1. tetragonal Au1 Ge1 Rh2 (P4/mmm, #123): DFT (r2SCAN) (remark: metallic, and in good metals electrons carry most of the heat) bulk over shear modulus 3.26, longitudinal sound speed 4.54 km/s, transverse sound speed 2.12 km/s, mean sound speed 2.39 km/s, Debye temperature 290 K, minimum lattice thermal conductivity 0.81 W/(m K)
2. K2UTiSe4 (P2/m): r2SCAN+rVV10 site moments (U) 2.31 μB, site moments (Ti) 1.26 μB
3. triclinic C11H15N3O7 (P-1, #2): hybrid DFT (HSE06) calculated least direct gap 3.18 eV, calculated band gap with spin-orbit coupling 3.12 eV
4. tetragonal Fe1 Pd1 Sn2 Ta2 (I-42d, #122): DFT (r2SCAN) nearest neighbours (Ta–Fe) 2.56 Å, nearest neighbours (Fe–Sn) 2.60 Å, nearest neighbours (Pd–Sn) 2.65 Å
5. monoclinic Au2 Sr2 Zn1 (C2/m, #12): DFT (r2SCAN) width of hyperbolic range 0.00 eV, mean interband ε2 from 800 to 2500 nm 37
6. scheelite-type potassium perruthenate: DFT (r2SCAN) Neel temperature 24 K, mean field temperature 37 K, Curie Weiss temperature -36 K, magnon bandwidth 21 meV, fastest magnon speed 10 km/s, slowest magnon speed 6.6 km/s; vs experimental value: Néel temperature 22.4 K, Curie-Weiss temperature -77 K (from the magnetic susceptibility, on a powder)
7. hexagonal Al11 La1 Mn1 O19 (P6_3mc, #186): r2SCAN+U bulk over shear modulus 1.83, longitudinal sound speed 9.03 km/s, transverse sound speed 5.08 km/s, mean sound speed 5.65 km/s, Debye temperature 796 K, minimum lattice thermal conductivity 2.4 W/(m K)
8. MoCr4 (I4/m): DFT (r2SCAN) log moment slope with log volume 2.20, hydrostatic bulk modulus 120 GPa
9. Mg3NiRu2Sn3 (P-62m), 119Sn Mössbauer spectrum: DFT (r2SCAN) isomer shift against CaSnO3 or SnO2 (Sn) 1.61 mm/s, quadrupole splitting (Sn) -0.92 mm/s, field gradient Vzz (Sn) 11.1 ×10²¹ V/m², field gradient's asymmetry (Sn) 0.02
10. orthorhombic Co1 Mn1 Nb1 (Imma, #74): DFT (r2SCAN) mean interband ε2 from 800 to 2500 nm 49
11. Li2SnN2 (P-3m1): DFT (r2SCAN) energy above hull 0.0 meV/atom, cohesive energy 3.57 eV/atom, density 5.34 g/cm³, formation energy with spin-orbit coupling -0.371 eV/atom
12. monoclinic indium sulfide iodide (InSI) (P2_1/c, #14): r2SCAN+rVV10 calculated least direct gap with spin-orbit coupling 2.15 eV
13. trigonal Br1 F1 O1 Ra2 (P3m1, #156): DFT (r2SCAN) r2SCAN gap without the coupling 2.83 eV
14. monoclinic Ag3 Br6 I2 U1 (C2/m, #12): hybrid DFT (HSE06) sizes of the largest moments within atomic spheres (U) 1.20 μB
15. monoclinic Ga1 P1 S2 Y4 (P2/m, #10): DFT (r2SCAN) states at the Fermi level 0.20 per eV per atom
16. hexagonal Ir1 Sn2 Ti6 (P-62m, #189): DFT (r2SCAN) volume 18.1 Å³ per atom